compound	space group	method	remark	formation energy per atom [eV/atom]	experiment
cotunnite-type barium bromide	-	BLYP	-	-2.32	formation enthalpy -757.2 kJ/mol (quoted from a thermochemical compilation)
Li2MoO3(TeO3)	P21/c	r2SCANh	-	-1.91	-
cubic intermetallic NdPt2	Fd-3m, #227	LAK	-	-1.09	formation enthalpy -293.8 kJ/mol, or -1.015 eV/atom (powder, direct synthesis calorimetry)
CsTa3O6(SeO3)2	P-3m1	PBE+D3	-	-2.16	-
monoclinic Hg3Se2Br2	C2/m, #12	B3LYP	it relaxed far from the starting structure	-0.37	-
orthorhombic barium iron fluoride (BaFeF4)	Cmc21, #36	PBE0	-	-3.34	-
orthorhombic barium lanthanum indium selenide (BaLa2In2Se7)	Pbam, #55	LDA	-	-1.47	-
chalcopyrite zinc germanium phosphide	-	r2SCAN+D3	-	-0.28	formation enthalpy -96.7 kJ/mol
rhombohedral thallium(I) oxide	R-3m, #166	revTPSS	-	-0.55	formation enthalpy -178.7 kJ/mol (298 K)
CsNO3	P31	r2SCAN+D4	-	-1.11	formation enthalpy -494.2 kJ/mol (II, 298 K)
rhombohedral nickel carbonate	R-3c, #167	LAK	-	-1.55	formation enthalpy -1.44 eV/atom (298.15 K)
LiMnPO4	Pnma	r²SCAN	-	-2.43	-
monoclinic lead sesquioxide	P21/c, #14	LDA	-	-1.21	formation enthalpy -491.7 kJ/mol (298 K)
CsCl-type RuHf	-	r²SCAN	-	-0.88	formation enthalpy -183.6 kJ/mol (calorimetry)
β-magnesium silicide	-	PBEsol	-	-0.15	formation enthalpy -67 kJ/mol
orthorhombic cesium bismuth selenide (CsBi3Se5)	Pnma, #62	SCAN	-	-0.56	-
monoclinic CrNaSi2O6	C2/c, #15	rev-vdW-DF2	-	-2.59	-
Ba3Er2P4S16	Pbcn	optB88-vdW	-	-1.27	-
corundum-type vanadium sesquioxide	R-3c, #167	PBE+D3	-	-2.28	formation enthalpy -1218.8 kJ/mol (corundum, 298.15 K, combustion calorimetry)
tetragonal InBa3S4Cl	I4/mcm, #140	PBE	-	-1.81	-
orthorhombic iron oxide (Fe4O5)	Cmcm, #63	r2SCAN+D4	-	-1.57	-
cubic double perovskite barium magnesium tungstate	-	MS2	-	-2.84	-
rock-salt CoO	Fm-3m	r²SCAN	-	-1.08	formation enthalpy -55.2 kcal/mol (298 K)
tetragonal barium manganese phosphide (BaMn2P2)	I4/mmm, #139	revPBE+D3	-	-0.84	-
mohite (dicopper tin trisulfide)	-	r2SCAN+rVV10	-	-0.43	formation enthalpy -264 kJ/mol (from its formation enthalpy from sulphides)
La10OSe14	I41/acd	B3LYP	-	-2.42	-
Heusler Ru2MnGa	Fm-3m	revTPSS	-	-0.33	-
orthorhombic In4Ba5Te4S7	Imm2, #44	HSEsol	-	-1.50	-
Cu2NiSn	Fm-3m	BEEF-vdW	-	0.05	Cu2NiSn (alloy, Fm-3m): formation enthalpy -56.39 kJ/mol (298 K, tin solution drop calorimetry)
beta-germanium nitride	P63/m, #176	PBEsol	-	-0.16	Ge3N4 (phase not stated): formation enthalpy -15.7 kcal/mol (298 K)
monoclinic boron sulfide	P21/c, #14	r²SCAN	-	-0.49	formation enthalpy -60.4 kcal/mol (298.15 K, crystalline)
orthorhombic intermetallic NbNi3	Pmmn, #59	optB88-vdW	-	-0.33	formation enthalpy -130 kJ/mol (give or take 0.049, by calorimetry)